Computed values

Within DFT (PBEsol), monoclinic Si$_6$CSn$_2$Ge$_3$ (No. 5) is found to have a volume of 20 Å³ per atom. tetragonal ordered Cd$_{0.25}$Zn$_{0.75}$Se (No. 115) (+1.5% biaxial strain in the (110) plane) was studied in MS-PBEl, where its volume equals 25 Å³ per atom. Within WC, cubic chromium ditelluride (No. 205) is found to have a magnetic moment of 0.9 μB per atom. In the lab, CrTe2 (P-3m1) shows a saturation moment per atom of 0.5667 μB. hexagonal Ti$_4$AuAsC$_2$ (No. 187) (on the lattice of Ti4AuAsN2) was studied in DFT (r2SCAN), where its calculated band gap equals 0.0 eV. Within hybrid DFT (HSE06), tetragonal Mg-Zn-Al compound MgZnAl (No. 107) is found to have a lowest optical phonon at the zone centre (negative if imaginary) of 126.5 cm⁻¹. Within hybrid DFT (HSE06), orthorhombic W-Mo-Ir-Co compound WMoIrCo (No. 47) (+1.2% biaxial strain in the (001) plane) is found to have a lowest optical phonon at the zone centre (negative if imaginary) of 117.8 cm⁻¹. Within optB88-vdW, hexagonal Ni-In-Bi compound Ni$_3$In$_2$Bi (No. 187) (remark: without LO-TO splitting) is found to have a highest zone-center phonon of 227 cm⁻¹. tetragonal zirconium indium silicide Zr$_3$In$_2$Si (No. 123) was studied in DFT (r2SCAN), where its formation energy equals -0.5 eV per atom.